Calculated properties

When ZnSiN₂ [No. 187] (under 1.5 GPa pressure) is calculated with DFT (LDA), the mean density of states in a window of roughly ±0.2 eV centred on EF is 0.263 states/eV per atom and the Fermi velocity averaged over the Fermi surface is 5.499 10⁵ m/s.
When Ni3Hg2Ga [P4/mmm] is calculated with DFT (LDA), the mean density of states in a window of roughly ±0.2 eV centred on EF is 0.570 states/eV per atom.
When TaTiSiGe [No. 47] is calculated with DFT-PBE, the mean density of states in a window of roughly ±0.2 eV centred on EF is 0.490 states/eV per atom.
We ran AM05 on Ni₅Pd₃ [No. 6] (+2.4% isotropic strain within the (001) plane) and found that its mean density of states in a window of roughly ±0.2 eV centred on EF is 1.994 states/eV per atom, its near-EF spin polarization is -80.84 % and its largest local magnetic moment (spin contribution) is 0.766 Bohr magnetons.
When rutile VO₂ ([100] axis strained uniaxially by +3%) is calculated with DFT-PBEsol, the mean density of states in a window of roughly ±0.2 eV centred on EF is 0.516 states/eV per atom, the near-EF spin polarization is 81.01 %, the largest local magnetic moment (spin contribution) is 0.798 Bohr magnetons, the E_strained − E_unstrained is 4.182 meV per atom and the applied uniaxial stress (σ > 0 for tension) is 4.907 GPa.
When Pt₃TeSSe₄ [No. 8] (under 1 GPa pressure) is calculated with r2SCAN+D3(BJ), the mean density of states in a window of roughly ±0.2 eV centred on EF is 0.154 states/eV per atom.
We ran DFT (r2SCAN) on WTa₂N₃ [No. 155] and found that its mean density of states in a window of roughly ±0.2 eV centred on EF is 0.357 states/eV per atom, its G_VRH is 217.4 GPa, its Hill-averaged Young's modulus is 546.0 GPa, its C11 is 662.3 GPa, its C12 is 209.2 GPa and its C13 is 206.5 GPa.
When hcp Ta [P63/mmc] is calculated with DFT-PBE, the mean density of states in a window of roughly ±0.2 eV centred on EF is 1.275 states/eV per atom.
When ZnLu₆GeC₂ [No. 123] (at the lattice parameters of Lu₆ZnSnC₂) is calculated with DFT-PBEsol, the mean density of states in a window of roughly ±0.2 eV centred on EF is 0.406 states/eV per atom.
We ran DFT (LDA) on ordered Fe₃Ge₀.₅Si₀.₅ [No. 123] and found that its mean density of states in a window of roughly ±0.2 eV centred on EF is 1.056 states/eV per atom, its near-EF spin polarization is -52.80 % and its largest local magnetic moment (spin contribution) is 2.050 Bohr magnetons.
We ran DFT-PBE on Li₂F [No. 164] (at the lattice parameters of Ag₂F) and found that its mean density of states in a window of roughly ±0.2 eV centred on EF is 0.145 states/eV per atom.
We ran DFT-PBE on CoPt3GeSi3 [Pm] (+1.5% uniaxial strain along [100], other dimensions held) and found that its mean density of states in a window of roughly ±0.2 eV centred on EF is 0.308 states/eV per atom, its E_strained − E_unstrained is 2.737 meV per atom and its applied uniaxial stress (σ > 0 for tension) is 3.894 GPa.
We ran DFT (LDA) on Zr3TiN4 [R-3m] and found that its mean density of states in a window of roughly ±0.2 eV centred on EF is 0.351 states/eV per atom.
When PtNiCu4Ga4 [P4mm] is calculated with DFT-PBE (remark: doubtful: the k-mesh, or the interpolation on it, may be too coarse), the mean density of states in a window of roughly ±0.2 eV centred on EF is 0.434 states/eV per atom.
When HfZr [P-6m2] (+2% biaxial strain in the (0001) plane, other dimensions held) is calculated with DFT-PBEsol, the mean density of states in a window of roughly ±0.2 eV centred on EF is 0.909 states/eV per atom, the Fermi velocity averaged over the Fermi surface is 3.100 10⁵ m/s, the E_strained − E_unstrained is 12.38 meV per atom and the average in-plane normal stress (+ tensile, − compressive) is 4.415 GPa.
We ran r2SCAN+rVV10 on Nb₄HfC₅ [No. 166] and found that its mean density of states in a window of roughly ±0.2 eV centred on EF is 0.238 states/eV per atom.
When Ga [No. 64] (uniaxially strained by +2% along [010], zero transverse strain) is calculated with DFT (LDA), the mean density of states in a window of roughly ±0.2 eV centred on EF is 0.204 states/eV per atom, the Fermi velocity averaged over the Fermi surface is 8.216 10⁵ m/s, the E_strained − E_unstrained is 3.085 meV per atom and the applied uniaxial stress (σ > 0 for tension) is 2.663 GPa.
When B2 IrLu [No. 221] (+1% isotropic strain within the (001) plane) is calculated with PBEsol+SOC (remark: doubtful), the mean density of states in a window of roughly ±0.2 eV centred on EF is 0.238 states/eV per atom and the Fermi velocity averaged over the Fermi surface is 2.419 10⁵ m/s.
When NbP [No. 194] is calculated with DFT-PBEsol, the mean density of states in a window of roughly ±0.2 eV centred on EF is 0.496 states/eV per atom, the Fermi velocity averaged over the Fermi surface is 4.326 10⁵ m/s, the G_VRH is 39.04 GPa, the Hill-averaged Young's modulus is 107.6 GPa, the total-energy difference E − E_I41md is 519.6 meV per atom and the ν_VRH is 0.378.
When WNbTe₄ [No. 187] is calculated with r2SCAN+rVV10, the mean density of states in a window of roughly ±0.2 eV centred on EF is 0.516 states/eV per atom.
We ran DFT-PBEsol on In₃Ag₂ [No. 12] (under 2 GPa pressure) (remark: doubtful: the k-mesh, or the interpolation on it, may be too coarse) and found that its mean density of states in a window of roughly ±0.2 eV centred on EF is 0.357 states/eV per atom.
We ran DFT (r2SCAN) on CuNb [No. 187] and found that its mean density of states in a window of roughly ±0.2 eV centred on EF is 0.762 states/eV per atom and its Fermi velocity averaged over the Fermi surface is 5.288 10⁵ m/s.
We ran DFT-PBE on a 2D form of ordered Zr₀.₅Ti₀.₅Te₂ and found that its mean density of states in a window of roughly ±0.2 eV centred on EF is 0.416 states/eV per atom.
When CuSe [No. 129] ([110] axis strained uniaxially by +0.8%) is calculated with PBE+D3(BJ), the mean density of states in a window of roughly ±0.2 eV centred on EF is 0.684 states/eV per atom, the Fermi velocity averaged over the Fermi surface is 4.685 10⁵ m/s, the E_strained − E_unstrained is 0.170 meV per atom and the applied uniaxial stress (σ > 0 for tension) is 0.479 GPa.
When GaFe₃ [No. 225] (at the lattice parameters of Fe₃Si) is calculated with MS2, the mean density of states in a window of roughly ±0.2 eV centred on EF is 0.808 states/eV per atom, the Fermi velocity averaged over the Fermi surface is 2.810 10⁵ m/s, the near-EF spin polarization is -28.64 % and the largest local magnetic moment (spin contribution) is 2.235 Bohr magnetons. In the lab, unstrained GaFe3 (Fm-3m) shows an ordered moment of 2.5 μB (for Fe).
When Sc₂PI [No. 69] (under 3 GPa pressure) is calculated with DFT (r2SCAN), the mean density of states in a window of roughly ±0.2 eV centred on EF is 0.529 states/eV per atom.
We ran WC on a sheet of NbWSe4 and found that its mean density of states in a window of roughly ±0.2 eV centred on EF is 0.591 states/eV per atom.
We ran DFT-PBEsol on W₂Ti [No. 139] and found that its mean density of states in a window of roughly ±0.2 eV centred on EF is 0.977 states/eV per atom and its Fermi velocity averaged over the Fermi surface is 4.252 10⁵ m/s.
We ran LAK on ordered IrAl₀.₂₅Ga₀.₇₅ [No. 229] (remark: doubtful) and found that its mean density of states in a window of roughly ±0.2 eV centred on EF is 0.315 states/eV per atom.
We ran PBE+D3(BJ) on Pt₃SSe₅ [No. 156] and found that its mean density of states in a window of roughly ±0.2 eV centred on EF is 0.226 states/eV per atom.
We ran DFT-PBE on Pd₄CaSrAs₄ [No. 12] (at the lattice parameters of SrCaNi₄As₄) and found that its mean density of states in a window of roughly ±0.2 eV centred on EF is 0.364 states/eV per atom.
When WO2 [P42/mnm] (on the lattice of CrO2) is calculated with DFT-PBEsol, the mean density of states in a window of roughly ±0.2 eV centred on EF is 0.534 states/eV per atom.